{"compound": "lanthanum magnesium molybdenum oxide La4MgMo2O12", "space_group": "P-1, no. 2", "method": "HSE06 hybrid DFT", "E_form [eV atom⁻¹]": -2.94}
{"compound": "lanthanum nickel phosphide LaNi5P3", "space_group": "Cmcm, no. 63", "method": "r2SCAN meta-GGA", "E_form [eV atom⁻¹]": -0.86}
{"compound": "Cu2SiSeS2", "space_group": "Imm2, no. 44", "method": "r2SCAN meta-GGA", "E_form [eV atom⁻¹]": -0.49}
{"compound": "calcium molybdenum oxide CaMoO3", "space_group": "Pnma, no. 62", "method": "r2SCAN+U+rVV10", "E_form [eV atom⁻¹]": -2.65, "experimental value": "formation enthalpy = -299.4 kcal/mol (298 K)"}
{"compound": "SbSOF9", "space_group": "Pnma", "method": "r2SCAN+rVV10", "E_form [eV atom⁻¹]": -2.10}
{"compound": "monoclinic NiP2", "space_group": "C2/c", "method": "HSE06 hybrid DFT", "E_form [eV atom⁻¹]": -0.50, "experimental value": "formation enthalpy = -129 kJ/mol (powder, thermochemical tables)"}
{"compound": "beta-V3S", "method": "r2SCAN meta-GGA", "E_form [eV atom⁻¹]": -0.63}
{"compound": "Ca2MgSi2O7", "space_group": "P-421m", "method": "r2SCAN meta-GGA", "E_form [eV atom⁻¹]": -3.22, "experimental value": "formation enthalpy = -3863 kJ/mol, or -3.336 eV/atom (akermanite, 298 K)"}
{"compound": "potassium sodium aluminum oxide K2NaAlO3", "space_group": "C2/m, no. 12", "method": "r2SCAN meta-GGA", "E_form [eV atom⁻¹]": -2.19}
{"compound": "calcium yttrium sulfide Ca5Y3S8", "space_group": "R-3m, no. 166", "method": "r2SCAN+rVV10", "E_form [eV atom⁻¹]": -2.40}
{"compound": "scandium nickel silicide ScNiSi3", "space_group": "Cmmm, no. 65", "method": "r2SCAN meta-GGA", "E_form [eV atom⁻¹]": -0.64}
{"compound": "niobium oxide Nb3O", "space_group": "R-3c, no. 167", "method": "r2SCAN meta-GGA", "E_form [eV atom⁻¹]": -0.97}
{"compound": "yttrium carbide Y3C2", "space_group": "C2/m, no. 12", "method": "r2SCAN meta-GGA", "E_form [eV atom⁻¹]": -0.41}
{"compound": "Sn3Te4", "space_group": "R-3m", "method": "optB86b-vdW", "E_form [eV atom⁻¹]": -0.23}
{"compound": "filled skutterudite CeFe4Sb12", "method": "r2SCAN meta-GGA", "E_form [eV atom⁻¹]": -0.12}
{"compound": "Ti2Nb2C3", "space_group": "R-3m", "method": "r2SCAN meta-GGA", "E_form [eV atom⁻¹]": -0.83}
{"compound": "Cu2NiSiO5", "space_group": "C2/m, no. 12", "method": "r2SCAN+U", "E_form [eV atom⁻¹]": -1.65}
{"compound": "CaZnF4", "space_group": "I41/a", "method": "r2SCAN meta-GGA", "E_form [eV atom⁻¹]": -3.40}
{"compound": "trirutile Ta2VO6", "method": "r2SCAN meta-GGA", "E_form [eV atom⁻¹]": -2.98}
{"compound": "CuAlGeTe4", "space_group": "I-4, no. 82", "method": "r2SCAN+rVV10", "E_form [eV atom⁻¹]": -0.25}
{"compound": "MnRu3Si8", "space_group": "C2/m", "method": "r2SCAN meta-GGA", "E_form [eV atom⁻¹]": -0.48}
{"compound": "BaInAlTe4", "space_group": "I222", "method": "r2SCAN+rVV10", "E_form [eV atom⁻¹]": -1.00}
{"compound": "Ba2O(OH)2", "space_group": "R-3m, no. 166", "method": "r2SCAN meta-GGA", "E_form [eV atom⁻¹]": -2.13}
{"compound": "Be2SnSiP4", "space_group": "I-4, no. 82", "method": "HSE06 hybrid DFT", "E_form [eV atom⁻¹]": -0.36}